Computed values

1. MgCdZn2S4 [R3m]: mBJ m<sub>h</sub>* (harmonic average over directions) 0.783 m₀
2. PbCd<sub>3</sub>Se<sub>4</sub> [I-42m, tetragonal]: DFT (LDA) m<sub>h</sub>* (harmonic average over directions) 0.791 m₀
3. Ba3Mg3AsP2H3 [R3]: BLYP m<sub>h</sub>* (harmonic average over directions) 0.729 m₀
4. CdZnAlIn<sub>3</sub>O<sub>8</sub> [R3m, rhombohedral]: DFT-r2SCAN (remark: doubtful) m<sub>h</sub>* (harmonic average over directions) 1.347 m₀
5. ScAsO<sub>4</sub> [Cmmm, orthorhombic]: LAK m<sub>h</sub>* (harmonic average over directions) 1.820 m₀
6. KNa<sub>2</sub>TlBrCl<sub>3</sub> [Pm, monoclinic]: DFT-r2SCAN m<sub>h</sub>* (harmonic average over directions) 1.310 m₀, max. Γ phonon freq. (computed cell) 175.5 cm⁻¹, energy of mixing ΔE<sub>mix</sub> (reference states: KNa<sub>2</sub>TlCl<sub>4</sub> and KNa<sub>2</sub>TlBr<sub>4</sub>, both in space group P2/m) 3.659 meV atom⁻¹
7. Ba<sub>2</sub>ZrS<sub>2</sub>Se<sub>2</sub> [I4/mmm, tetragonal]: DFT-PBEsol (remark: doubtful: the gap is so narrow that the bands may be inverted) m<sub>h</sub>* (harmonic average over directions) 0.511 m₀
8. Li3AuCl4 [R3m]: vdW-DF2 (remark: doubtful) m<sub>h</sub>* (harmonic average over directions) 4.204 m₀
9. Sr<sub>4</sub>SnTe<sub>5</sub> [R-3m, rhombohedral]: BLYP m<sub>h</sub>* (harmonic average over directions) 0.654 m₀
10. Ba<sub>2</sub>MgF<sub>6</sub> [I4/mmm, tetragonal]: DFT-r2SCAN (remark: doubtful) m<sub>h</sub>* (harmonic average over directions) 2.792 m₀
11. ThIn<sub>2</sub>F<sub>6</sub> [P-62m, hexagonal]: DFT-PBEsol m<sub>h</sub>* (harmonic average over directions) 1.160 m₀, max. Γ phonon freq. (computed cell) 436.0 cm⁻¹
12. BaIn<sub>2</sub>Se<sub>2</sub>Te<sub>2</sub> [Cccm, orthorhombic]: DFT-PBEsol m<sub>h</sub>* (harmonic average over directions) 0.730 m₀, G<sub>H</sub> 11.69 GPa, aggregate Young's modulus Y (VRH) 29.98 GPa, max. Γ phonon freq. (computed cell) 218.3 cm⁻¹, VRH Poisson's ratio 0.282, polycrystalline longitudinal sound velocity 2.657 km/s
13. Hg<sub>3</sub>PbS<sub>4</sub> [P-43m, cubic]: DFT (LDA) m<sub>h</sub>* (harmonic average over directions) 1.311 m₀, G<sub>H</sub> 5.17 GPa, aggregate Young's modulus Y (VRH) 15.09 GPa, max. Γ phonon freq. (computed cell) 288.4 cm⁻¹, VRH Poisson's ratio 0.459, polycrystalline longitudinal sound velocity 3.083 km/s
14. Ba<sub>2</sub>SCl<sub>2</sub> [P-3m1, trigonal]: optB88-vdW (remark: doubtful) m<sub>h</sub>* (harmonic average over directions) 2.952 m₀
15. Ba<sub>4</sub>MgS<sub>5</sub> [R-3m, rhombohedral]: r²SCAN+D3(BJ) m<sub>h</sub>* (harmonic average over directions) 0.862 m₀
16. Cd<sub>5</sub>ZnS<sub>4</sub>Se<sub>2</sub> [P3m1, trigonal]: DFT-PBEsol m<sub>h</sub>* (harmonic average over directions) 0.291 m₀, G<sub>H</sub> 17.24 GPa, aggregate Young's modulus Y (VRH) 47.13 GPa, C<sub>11</sub> 80.49 GPa, C<sub>12</sub> 47.73 GPa
17. ReSSe [F-43m, cubic]: DFT-HSE06 m<sub>h</sub>* (harmonic average over directions) 0.489 m₀
18. Cs3RbPd2Te3Se [P1]: vdW-DF3-opt2 m<sub>h</sub>* (harmonic average over directions) 0.911 m₀, energy of mixing ΔE<sub>mix</sub> (reference states: Cs<sub>3</sub>RbPd<sub>2</sub>Te<sub>4</sub> and Cs<sub>3</sub>RbPd<sub>2</sub>Se<sub>4</sub>, both in space group C2) 8.173 meV atom⁻¹
19. CsAgF<sub>2</sub> [R-3m, rhombohedral]: DFT-r2SCAN (remark: doubtful) m<sub>h</sub>* (harmonic average over directions) 4.587 m₀
20. BeZnTeSe [Cc, monoclinic]: HLE16 m<sub>h</sub>* (harmonic average over directions) 0.423 m₀
21. KRbPdH2 [Cmcm]: rev-vdW-DF2 m<sub>h</sub>* (harmonic average over directions) 1.502 m₀
22. Cd6Zn2Se5Te3 [P3m1]: DFT-r2SCAN m<sub>h</sub>* (harmonic average over directions) 0.316 m₀
23. SrSn<sub>2</sub>Br<sub>5</sub>Cl [Cm, monoclinic]: AM05 (remark: doubtful) m<sub>h</sub>* (harmonic average over directions) 1.786 m₀
24. SrCO<sub>3</sub> [R3m, rhombohedral]: DFT-PBEsol m<sub>h</sub>* (harmonic average over directions) 1.789 m₀, G<sub>H</sub> 31.69 GPa, aggregate Young's modulus Y (VRH) 79.96 GPa, C<sub>11</sub> 151.5 GPa, C<sub>12</sub> 46.73 GPa; vs experimental value: SrCO3 (Pnma): shear modulus 31 GPa (Brillouin scattering)